DFT-PBEsol run on Pd3Bi2Te2 (R-3m) (remark: without LO-TO splitting) finished: top zone-centre optical mode = 215 cm⁻¹
rigid-ion Morse (force field) run on ordered Ge0.5Si0.5O2 (P21), (001)-plane biaxial strain: -1.5% (remark: without LO-TO splitting) finished: top zone-centre optical mode = 1099 cm⁻¹
DFT-PBEsol run on TiGeSi4N8 (Pm) (remark: without LO-TO splitting) finished: top zone-centre optical mode = 1006 cm⁻¹
MACE-MPA-0 (machine-learned potential) run on zinc metasilicate (C2/m) (remark: without LO-TO splitting) finished: top zone-centre optical mode = 868 cm⁻¹
DFT-PBE run on Ba3ZnP2S (P4/mmm) (remark: without LO-TO splitting) finished: top zone-centre optical mode = 403 cm⁻¹
SevenNet-l3i5 (machine-learned potential) run on InRuSn4 (I4/mcm) (remark: without LO-TO splitting) finished: top zone-centre optical mode = 143 cm⁻¹
PET-MAD-S 1.6 (machine-learned potential) run on BiSbSeTe2, 2D form (remark: without LO-TO splitting) finished: top zone-centre optical mode = 192 cm⁻¹
DFT (r2SCAN) run on GeZr3O8 (I4/mmm) (remark: without LO-TO splitting) finished: top zone-centre optical mode = 692 cm⁻¹
PET-OMat-S (machine-learned potential) run on TiWRuPt (P4mm) (remark: without LO-TO splitting) finished: top zone-centre optical mode = 264 cm⁻¹
PET-OMAD-S (machine-learned potential) run on HgInGaTe4 (I-4), (001) biaxial strain, ε_∥ = +2.25%, ε_⊥ = 0 (remark: without LO-TO splitting) finished: top zone-centre optical mode = 196 cm⁻¹
PET-OMAD-S (machine-learned potential) run on Ag2In2Si (Cm) (remark: without LO-TO splitting) finished: top zone-centre optical mode = 198 cm⁻¹
PET-OMAD-S (machine-learned potential) run on ordered Hf0.8Zr0.2N (I4/m) (remark: without LO-TO splitting) finished: top zone-centre optical mode = 554 cm⁻¹
DFT-PBEsol run on willemite-II Si3N4 (I-43d), -2% biaxial strain in the (001) plane (remark: without LO-TO splitting) finished: top zone-centre optical mode = 942 cm⁻¹; vs lab value: unstrained Si3N4 (beta, P63/m): highest zone-centre phonon 1045 cm⁻¹ (ceramic, 300 K, micro-Raman)
DFT-PBE run on ordered Hf0.5Ti0.5GeO4 (Immm) (remark: without LO-TO splitting) finished: top zone-centre optical mode = 788 cm⁻¹
PET-MAD-S 1.6 (machine-learned potential) run on arsenic trisulfide, 2D form, +2% in-plane uniaxial strain perpendicular to the shortest lattice vector, other dimensions fixed (remark: doubtful: it relaxed to a cell whose proportions differ from the given one's by over 8%; without LO-TO splitting) finished: top zone-centre optical mode = 391 cm⁻¹
optB88-vdW run on hexagonal tungsten disulfide, (0001)-plane biaxial strain: -1.5% (remark: without LO-TO splitting) finished: top zone-centre optical mode = 432 cm⁻¹; vs lab value: unstrained WS2 (P63/mmc): highest zone-centre phonon 438.3 cm⁻¹ (powder, 300 K, infrared reflectance)
DFT-PBEsol run on Na4HgTl3 (P-4m2) (remark: without LO-TO splitting) finished: top zone-centre optical mode = 193 cm⁻¹
EAM (force field) run on rhenium (P63/mmc), uniaxial strain ∥ [0001]: +1% (remark: without LO-TO splitting) finished: top zone-centre optical mode = 242 cm⁻¹
DFT (r2SCAN) run on 2H-silver, (0001)-plane biaxial strain: +1.5% (remark: without LO-TO splitting) finished: top zone-centre optical mode = 165 cm⁻¹
PET-OMAD-S (machine-learned potential) run on Si3C2Ge (P3m1) (remark: without LO-TO splitting) finished: top zone-centre optical mode = 866 cm⁻¹
rVV10 run on BaSnO2 (Cmc21) (remark: without LO-TO splitting) finished: top zone-centre optical mode = 537 cm⁻¹
DFT-PBEsol run on Al2NP (P3m1), (0001)-plane biaxial strain: +1% (remark: without LO-TO splitting) finished: top zone-centre optical mode = 642 cm⁻¹
DFT-PBE run on Cu3Au-type TaIr3 (remark: without LO-TO splitting) finished: top zone-centre optical mode = 172 cm⁻¹
PET-OMat-S (machine-learned potential) run on TiTaNb2N4 (P4/mmm) (remark: without LO-TO splitting) finished: top zone-centre optical mode = 620 cm⁻¹
PW91 run on ordered Sc0.5Al0.5N (P4/mmm) (remark: without LO-TO splitting) finished: top zone-centre optical mode = 619 cm⁻¹
EAM (force field) run on hcp ruthenium (P63/mmc), (11-20)-plane biaxial strain: -3.6% (remark: without LO-TO splitting) finished: top zone-centre optical mode = 270 cm⁻¹
GFN1-xTB (tight binding) run on ordered Sn0.5Ge0.5 (P63mc), (11-20)-plane biaxial strain: +2.4% (remark: without LO-TO splitting) finished: top zone-centre optical mode = 230 cm⁻¹
PET-OMat-S (machine-learned potential) run on RuCo (Cmmm) (remark: without LO-TO splitting) finished: top zone-centre optical mode = 247 cm⁻¹
EAM (force field) run on CuNi3 (Pm-3m), at 4 GPa (remark: without LO-TO splitting) finished: top zone-centre optical mode = 323 cm⁻¹
vdW-DF run on moncheite (platinum ditelluride) (remark: doubtful: it relaxed to a cell whose proportions differ from the given one's by over 8%; without LO-TO splitting) finished: top zone-centre optical mode = 149 cm⁻¹
PET-OMAD-S (machine-learned potential) run on TaSbO5 (I4mm) (remark: without LO-TO splitting) finished: top zone-centre optical mode = 990 cm⁻¹
PBE+rVV10L run on zinc-blende SiGe (F-43m), +2.4% biaxial strain in the (110) plane (remark: without LO-TO splitting) finished: top zone-centre optical mode = 392 cm⁻¹; vs lab value: Si0.5Ge0.5 (diamond-type random alloy, Fd-3m): highest zone-centre phonon 490 cm⁻¹ (film, 300 K, Raman scattering)